Experiment gives ZrSiO4 (I41/a) a volume of 10.09 Å³/atom (diffraction). According to PET-OMAD-S+D3(BJ) (machine-learned potential), reidite (ZrSiO4) (I4_1/a, no. 88) has a V/N of 10 Å^3/atom.
According to DFT-PBEsol, ZnHf (Pm-3m, no. 221) has a V/N of 17 Å^3/atom.
In experiments on TaN (P6/mmm), the volume is 11.28 Å³/atom (diffraction). According to PET-OMAD-S (machine-learned potential), TaN (P6_3/mmc, no. 194) has a V/N of 11 Å^3/atom.
In experiments on Ag (Fm-3m), the volume is 17.06 Å³/atom (diffraction). According to DFT-r2SCAN, Ag (I4/mmm, no. 139) has a V/N of 17 Å^3/atom.